In the lab, ZrN (Fm-3m) shows a band gap of 0 eV (a metal, no gap). PBE+D2 gives rocksalt zirconium(III) nitride [Fm$\bar{3}$m, No. 225] a calculated band-gap energy of 0.0 eV.
r²SCAN predicts that ordered Hf$_{0.5}$Ti$_{0.5}$Cl$_{4}$ [P2, No. 3] (remark: doubtful) has a harmonic mean of the directional hole effective masses of 1.986 m₀.
PBE0 predicts that Na$_{5}$AgF$_{6}$ [P2/m, No. 10] has a calculated band-gap energy of 5.2 eV.
AM05 gives Si$_{3}$CSn$_{2}$ [P3m1, No. 156] ((0001) in-plane biaxial strain of +4.5%) a mean density of states in a window of roughly ±0.2 eV centred on E$_{F}$ of 0.091 states/eV per atom.
GGA-PBEsol gives NbMn [Cmmm, No. 65] (using the WMn cell parameters) a total magnetic moment per atom of 0.2 μ_B/atom.
LDA gives α-SnSe [Pnma] (+2.25% shear strain between [001] and [100]) an electron band mass of 0.14 m₀.
revPBE predicts that a sheet of ZrPtS2Se2 has a calculated smallest valence-to-conduction band gap at the same k-point of 0.918 eV.
GGA-PBEsol predicts that In3GaSe4 [Cmmm] has a mean density of states in a window of roughly ±0.2 eV centred on E$_{F}$ of 0.399 states/eV per atom.
GGA-PBE gives ordered Sn$_{0.125}$Si$_{0.375}$Ge$_{0.5}$ [Amm2, No. 38] (sheared by +3.6% between the [100] and [001] axes) a mean NN distance of 2.443 angstrom, a d$_{min}$(Ge–first shell) of 2.401 angstrom and a longest center-to-vertex distance in the Ge coordination polyhedron of 2.612 angstrom.
r2SCAN+rVV10 predicts that ScB$_{2}$N$_{3}$ [Fmm2, No. 42] (using the AlB$_{2}$N$_{3}$ cell parameters) has a calculated band-gap energy of 1.9 eV.
GGA-PBEsol gives ordered CdS$_{0.8}$Se$_{0.2}$ [R3m, No. 160] an electron band mass of 0.09 m₀.
ADP (force field) gives ZrNb7 [P2/m] (-0.75% biaxial strain in the (100) plane) an E$_{strained}$ − E$_{unstrained}$ of 1.454 meV/atom and an average in-plane normal stress (+ tensile, − compressive) of -1.729 GPa.
PBE+D3(BJ) predicts that In$_{4}$Ga$_{4}$S$_{3}$Se$_{5}$ [P3m1, No. 156] (sheared by +4.5% between the [1$\bar{1}$00] and [0001] axes) has an electron band mass of 0.12 m₀.
WC predicts that Ba$_{2}$ZrTiO$_{6}$ [P4mm, No. 99] ((110) biaxial strain, ε$_{∥}$ = -3%, ε$_{⊥}$ = 0) has a calculated smallest valence-to-conduction band gap at the same k-point of 2.613 eV.
Experiment gives Rh (Fm-3m) a product of resistivity and mean free path of 4.5 10⁻¹⁶ Ω m² (film, by Fuchs' model, Fuchs-Sondheimer fit of resistivity against thickness). GGA-PBEsol predicts that elemental rhodium has a product of resistivity and electron mean free path, averaged over directions of 3.218 10⁻¹⁶ Ω m².
PW91 predicts that Sn$_{2}$CGe [Pmn2$_{1}$, No. 31] has a mean density of states in a window of roughly ±0.2 eV centred on E$_{F}$ of 0.076 states/eV per atom.
Experiment gives SrF2 (Fm-3m) a volume of 16.26 Å³/atom (diffraction). GGA-PBEsol gives cubic SrF2 [Fm-3m] an average volume per atom of 16 Å³ per atom.
r²SCAN gives Hf$_{3}$C$_{2}$ [P6$_{3}$/mmc, No. 194] (pressurized to 3 GPa) a dilatation ΔV/V of -1.918 %.
GGA-PBE predicts that rutile titanium(IV) oxide (uniaxially strained by -1.2% along [001]) has a mean strain normal to the load axis of 0.411 %.
LDA+U gives H$_{4}$CaMgO$_{4}$ [C2/m, No. 12] an electron band mass of 0.45 m₀.
PBE+D3(BJ) predicts that ordered W$_{0.5}$Mo$_{0.5}$Se$_{2}$ [P$\bar{6}$m2, No. 187] has an average volume per atom of 20 Å³ per atom.
SevenNet-l3i5 (machine-learned potential) gives titanium(II) fluoride [Fm$\bar{3}$m, No. 225] a formation energy per atom of -2.8 eV per atom.
GGA-PBE gives ordered GeS₀.₂₅Se₀.₂₅Te₀.₅ [#25] an average volume per atom of 25 Å³ per atom.
GGA-PBEsol predicts that Mo$_{2}$WN$_{3}$ [P$\bar{6}$m2, No. 187] has an average volume per atom of 10 Å³ per atom.